DFT results

r2SCAN run on Lu5NiPb3 (space group P6_3/mcm, No. 193) finished: volume per atom = 25.0 Å3/atom
r2SCAN run on LiZn2AlTe4 (space group I-4, No. 82) finished: volume per atom = 29.1 Å3/atom
r2SCAN+D4 run on copper(I) tetraiodomercurate(II) (space group I-4, No. 82) finished: volume per atom = 32.8 Å3/atom; vs expt.: Cu2HgI4 (I-42m): volume = 32.45 Å³/atom (diffraction)
PBEsol run on CsYbAuHg3 (space group P3m1, No. 156) finished: volume per atom = 30.1 Å3/atom
PBEsol run on tin ditelluride (space group P-3m1, No. 164) finished: volume per atom = 30.1 Å3/atom
r2SCAN+rVV10 run on PrRh2IrB2 (space group P6/mmm, No. 191) finished: volume per atom = 13.5 Å3/atom
r2SCAN run on RaV2N4 (space group I4/mmm, No. 139) finished: volume per atom = 14.8 Å3/atom
r2SCAN run on CsCl-type TaRu finished: volume per atom = 15.8 Å3/atom; vs expt.: volume = 16.19 Å³/atom (diffraction)
r2SCAN run on scheelite-type NaLaMo2O8 (space group I-4, No. 82) finished: volume per atom = 13.8 Å3/atom
r2SCAN+rVV10 run on LiAlP2S6 (space group R3) finished: volume per atom = 19.6 Å3/atom
r2SCAN+rVV10 run on stannite Cu2HgGeTe4 finished: volume per atom = 28.2 Å3/atom
r2SCAN run on RhPdBe2 (space group Fm-3m, No. 225) finished: volume per atom = 10.8 Å3/atom
HSE06 run on tungsten trioxide (space group Cc, No. 9) finished: volume per atom = 16.8 Å3/atom; vs expt.: WO3 (P21/c): volume = 13.24 Å³/atom (diffraction)
r2SCAN run on NaLiAs2 (space group P2_1/c, No. 14) finished: volume per atom = 22.0 Å3/atom
PBE run on CaTlGa (space group P-6m2, No. 187) finished: volume per atom = 25.6 Å3/atom
r2SCAN run on rubidium hexafluorobromate (space group R-3m, No. 166) finished: volume per atom = 16.6 Å3/atom